DFT results

Crystal & Space group & System & Theory & Remark & Result & experimental value \\
\hline
Nb$_4$AlC$_3$ MAX phase & - & uniaxial strain ε = -1.5% along [1$\bar{1}$00] & GGA-PBE & - & density of states within about 0.4 eV of the Fermi level 0.283 states/eV per atom & - \\
V$_2$CoNiSi$_8$ & R3m & under biaxial strain of -1% in the (0001) plane & rev-vdW-DF2 & - & density of states within about 0.4 eV of the Fermi level 0.436 states/eV per atom; energy relative to the unstrained cell 2.613 meV/atom; mean in-plane stress, positive in tension -3.161 GPa & - \\
LiMnNbO$_4$ & Imma & - & LDA & not the ground state & density of states within about 0.4 eV of the Fermi level 0.367 states/eV per atom; largest spin moment on one atom 3.014 μB & - \\
Pt4GeSi3 & Pmn21 & +3.6% biaxial strain in the (010) plane & revPBE & - & density of states within about 0.4 eV of the Fermi level 0.262 states/eV per atom & - \\
ordered Ta$_{0.25}$Nb$_{0.75}$Co$_3$ & Pmm2 & uniaxial strain ε = -2.4% along [010] & GGA-PBEsol & - & density of states within about 0.4 eV of the Fermi level 1.070 states/eV per atom; energy relative to the unstrained cell 8.047 meV/atom; uniaxial stress, positive in tension -9.431 GPa & - \\
Co$_2$PtPd & Cmmm & AFM, alternating (001) planes & GGA-PBE & - & density of states within about 0.4 eV of the Fermi level 1.658 states/eV per atom; largest spin moment on one atom 1.817 μB & - \\
NaSnS$_2$ & Fd$\bar{3}$m & - & GGA-PBE & - & density of states within about 0.4 eV of the Fermi level 0.482 states/eV per atom & - \\
Mo$_7$CrN$_8$ & Cm & under biaxial strain of -0.5% in the (001) plane & r²SCAN & - & density of states within about 0.4 eV of the Fermi level 0.408 states/eV per atom & - \\
PdPtGeSi & Pm & uniaxial strain ε = -1.2% along [001] & r2SCAN+rVV10 & - & density of states within about 0.4 eV of the Fermi level 0.249 states/eV per atom & - \\
black arsenic & - & - & PBE+D3(BJ) & - & density of states within about 0.4 eV of the Fermi level 0.123 states/eV per atom; highest zone-centre vibration of the computed cell 251.3 cm⁻¹ & - \\
Na$_2$Mn$_3$VO$_8$ & R$\bar{3}$m & - & RPBE+U & - & density of states within about 0.4 eV of the Fermi level 0.206 states/eV per atom; spin polarisation near the Fermi level 100 %; largest spin moment on one atom 3.543 μB & - \\
Zr7C3N4 & C2/m & -0.8% biaxial strain in the (001) plane & GGA-PBEsol & - & density of states within about 0.4 eV of the Fermi level 0.266 states/eV per atom & - \\
ReMo3S4Se4 & P3m1, No. 156 & - & GGA-PBE & - & density of states within about 0.4 eV of the Fermi level 0.266 states/eV per atom & - \\
Cu4InAu3Sn4 & P4mm & +1.6% biaxial strain in the (001) plane, other dimensions held & GGA-PBE & - & density of states within about 0.4 eV of the Fermi level 0.342 states/eV per atom; mean in-plane stress, positive in tension 2.353 GPa & - \\
WReO$_6$ & P4/mmm & - & GGA-PBE & doubtful & density of states within about 0.4 eV of the Fermi level 0.166 states/eV per atom & - \\
Hf2VC3 & C2/m & - & GGA-PBE & - & density of states within about 0.4 eV of the Fermi level 0.344 states/eV per atom; energy relative to the P2/m order -43.79 meV/atom & - \\
Nb$_5$C$_6$ & P6$_3$/mcm & in the Nb$_5$N$_6$ lattice & r²SCAN & - & density of states within about 0.4 eV of the Fermi level 0.342 states/eV per atom & - \\
ordered WReS$_{0.5}$Se$_{3.5}$ & P3m1 & in the W$_2$Sn$_2$SSe$_7$ lattice & LDA & - & density of states within about 0.4 eV of the Fermi level 0.403 states/eV per atom & - \\
Y$_5$Si$_3$C & P6$_3$/mcm & uniaxial strain ε = +3.6% along [1$\bar{1}$00] & r²SCAN & doubtful: the average over energy may be far from the value at the Fermi level itself, and can even change the other way & density of states within about 0.4 eV of the Fermi level 0.501 states/eV per atom & - \\
MgNiFe4O8 & R3m & +3.38% shear, axes [11-20] and [0001] & GGA-PBE & doubtful & density of states within about 0.4 eV of the Fermi level 0.458 states/eV per atom; energy relative to the unstrained cell 1.850 meV/atom & - \\
Hf$_3$As$_4$ & I$\bar{4}$3d & - & MS2 & - & density of states within about 0.4 eV of the Fermi level 0.188 states/eV per atom & - \\
Nb$_8$CN$_7$ & C2/m & uniaxial strain ε = +0.5% along [100] & r²SCAN & - & density of states within about 0.4 eV of the Fermi level 0.267 states/eV per atom; energy relative to the unstrained cell 0.393 meV/atom; uniaxial stress, positive in tension 2.413 GPa & - \\
Zr$_3$Cu$_2$Zn & Fd$\bar{3}$m & at 9 GPa & LDA & - & density of states within about 0.4 eV of the Fermi level 0.924 states/eV per atom & - \\
FeCr$_2$S$_4$ (iron thiochromite) & Fd$\bar{3}$m & at 5 GPa & GGA-PBEsol & - & density of states within about 0.4 eV of the Fermi level 1.022 states/eV per atom; spin polarisation near the Fermi level -2.02 %; largest spin moment on one atom 2.472 μB & FeCr2S4 (Fd-3m): ordered moment = 3.69 μB (for Fe, at 4 K, by neutron diffraction, on a powder) \\